Calculated properties

When LaMn2Si2 (I4/mmm) is measured, the ordered moment is 2.4 μB (for Mn, roughly, the total moment in a canted structure, at 2 K, by neutron diffraction). Within WC, lanthanum manganese silicide (LaMn₂Si₂) (space group I4/mmm) is found to have a D(E) averaged from about 0.2 eV below to about 0.2 eV above EF of 0.619 states/eV per atom, a spin polarization near EF of -18.49 % and a highest spin magnetic moment among all atomic sites of 1.925 Bohr magnetons. Within PET-OMat-S (machine-learned potential), WMoN2 (space group P3m1) (+2% biaxial strain in the (0001) plane) is found to have an E_strain of 17.88 meV atom⁻¹ and an average of the two in-plane principal stresses (tension taken as positive) of 13.46 GPa. barium ruthenium tantalum oxide (Ba₂RuTaO₆) (space group Fm3̄m) was studied in vdW-DF-C09, where its atomic volume equals 13 Å^3/atom. Al₂BN₃ (space group P6₃mc) (external pressure of 12 GPa) was studied in GLLB-SC, where its calculated smallest direct gap equals 7.230 eV. A sheet of In2TeSe (+1% uniaxial strain in its plane, at right angles to a shortest lattice vector) was studied in LDA (remark: doubtful), where its electron affinity χ equals 4.4 eV. Within PET-OMat-S (machine-learned potential), ruthenium nickel silicide (Ru₂Ni₃Si₁₀) (space group I4/mmm) is found to have a C44 of 52.69 GPa, a Poisson's ratio (Hill) of 0.395, a speed of sound (longitudinal, polycrystalline) of 6.316 km/s, a vt (polycrystal) of 2.637 km/s and a Debye temperature (elastic) of 367.6 K. Within PBE, tungsten molybdenum oxide (WMoO₆) (space group Cmm2) (-3% [001] uniaxial strain) is found to have an atomic volume of 14 Å^3/atom. Within PET-MAD-S 1.6 (machine-learned potential), PtRh₂Ni₃Al₆ intermetallic (space group Pmm2) ((100) plane strained biaxially by +1.5%) is found to have an atomic volume of 13 Å^3/atom. Experimentally, unstrained Ga2PAs (alloy, F-43m) has a band gap of 2.0 eV (300 K). Ga₂PAs (space group P4̄m2) (under +2.25% shear between [110] and [001]) was studied in PW91, where its calculated band gap equals 0.7 eV. Within PBEsol, lead aluminum tantalum oxide (Pb₂AlTaO₆) (space group P4/mmm) is found to have a volumetric mass density of 9.804 g/cm^3, an average nearest-neighbor distance of 2.083 Å, a lattice constant a of 3.946 Å, a lattice constant c of 7.815 Å and a ⟨d⟩ from the Pb site to its 4 NNs of 2.598 Å. WSSe (space group R3m) ((0001) plane strained biaxially by +1.5%) was studied in PBE+D3(BJ), where its E_strain equals 6.525 meV atom⁻¹ and its average of the two in-plane principal stresses (tension taken as positive) equals 3.772 GPa. In experiments on KIr4O8 (I4/m), the volume is 12.23 Å³/atom (110 K, diffraction). hollandite KIr₄O₈ (space group I4/m) was studied in PET-OMAD-S (machine-learned potential), where its atomic volume equals 12 Å^3/atom. When LiInS2 (Pna21) is measured, the highest zone-centre phonon is 400.4 cm⁻¹ (single crystal, polarized infrared reflectivity fit). Within PBE, lithium indium sulfide (LiInS₂) (space group P3m1) (remark: without LO-TO splitting) is found to have an ω_max(Γ) of 399 1/cm. Within GFN1-xTB (tight binding), Al₂PAs (space group P3m1) is found to have a C44 of 28.03 GPa, a Poisson's ratio (Hill) of 0.295, a HV (empirical estimate) of 4.944 GPa, a speed of sound (longitudinal, polycrystalline) of 6.036 km/s, a vt (polycrystal) of 3.254 km/s and a Debye temperature (elastic) of 389.2 K. InGaAsSb (space group Pmm2) was studied in PBE, where its compression modulus equals 46 GPa. Within r2SCAN, lithium barium arsenide (LiBaAs) (space group P6̄m2) ((0001) plane strained biaxially by -1.2%) is found to have an atomic volume of 27 Å^3/atom. Within r2SCAN, wurtzite-derived ZnSiN₂ (external pressure of 10 GPa) is found to have an atomic volume of 10 Å^3/atom. Within LDA, magnesium zinc oxide (Mg₂ZnO₃) (space group P3̄m1) is found to have an average electron effective mass of 0.33 m_0. lead zirconium titanium oxide (Pb₂ZrTiO₆) (space group I4mm) was studied in PBE, where its atomic volume equals 15 Å^3/atom. hafnium zirconium sulfide (Hf₂ZrS₆) (space group P3̄m1) (ε = +1.5% along [11̄00], all other strain components zero) was studied in HSE06@PBE, where its calculated band gap equals 1.7 eV. MgBeZn2S4 (space group R3m) was studied in PBEsol, where its average electron effective mass equals 0.22 m_0. In₃AlP₂As₂ (space group C2) was studied in AM05 (remark: doubtful: it includes the strain energy of another functional's geometry), where its formation enthalpy equals -0.3 eV/atom. B₃N₂P (space group C2/m) was studied in rev-vdW-DF2, where its formation enthalpy equals -0.6 eV/atom. Within PBE, Fe3NiB4 (space group Cm) (+0.5% uniaxial strain along [100]) is found to have a lattice constant a of 5.794 Å, a unit-cell edge length b of 5.960 Å, a lattice constant c of 3.964 Å, a volumetric mass density of 7.017 g/cm^3, an average nearest-neighbor distance of 1.964 Å and a min. Ni–1NN distance of 2.113 Å. Within PBEsol, TaNb2CN2 (space group Immm) (+1% uniaxial strain along [010]) is found to have a D(E) averaged from about 0.2 eV below to about 0.2 eV above EF of 0.433 states/eV per atom, an E_strain of 2.271 meV atom⁻¹ and a uniaxial stress (+ tensile, − compressive) of 6.807 GPa. tungsten molybdenum sulfide (WMoS₆) (space group Cmmm) was studied in PET-OMAD-S (machine-learned potential), where its atomic volume equals 27 Å^3/atom. Within r2SCAN, silver tin antimonide (AgSn₈Sb) (space group C222) (remark: doubtful: it includes the strain energy of another functional's geometry) is found to have a formation enthalpy of 0.2 eV/atom. As measured, CoCl2 (rhombohedral, R-3m) has an ordered moment of 3.1 μB (for Co, neutron diffraction). Within rVV10, cobalt chloride (CoCl₂) (space group P3̄m1) is found to have a highest spin magnetic moment among all atomic sites of 2.505 Bohr magnetons. Within LAK, Ge₂SiN₄ (space group I4̄2d) is found to have an average electron effective mass of 0.31 m_0. strontium ruthenium sulfide (SrRuS₃) (space group Pm3̄m) was studied in MS2, where its D(E) averaged from about 0.2 eV below to about 0.2 eV above EF equals 0.583 states/eV per atom, its spin polarization near EF equals -60.88 % and its highest spin magnetic moment among all atomic sites equals 1.511 Bohr magnetons. Within r2SCAN, Ga₂AlAs₂Sb (space group P3m1) is found to have a VRH shear modulus G of 41.39 GPa, a Young's modulus (Voigt–Reuss–Hill average) of 102.9 GPa, a C11 of 128.9 GPa, a C12 of 38.84 GPa and a C13 of 31.83 GPa. Within PET-OMAD-S (machine-learned potential), rock-salt ZrN (space group Fm3̄m) (+1.5% [001] uniaxial strain) is found to have an E_strain of 3.850 meV atom⁻¹ and a uniaxial stress (+ tensile, − compressive) of 6.789 GPa.